Simulation summary

Task: estimate the optB88-vdW result for hexagonal molybdenum ditelluride (+0.75% equibiaxial strain in (0001)).
Answer: directionally averaged hole effective mass (harmonic mean) 1.262 mₑ, energy difference ΔE with respect to the unstrained lattice 1.640 meV per atom and average in-plane normal stress (+ tensile, − compressive) 1.235 GPa

In the lab, CuS2 (P21) shows a volume of 15.50 Å³/atom (293 K, diffraction).
Task: estimate the PBE+D3(BJ) result for CuS2 (Pnnm).
Answer: cell volume per atom 15.9 Å3/atom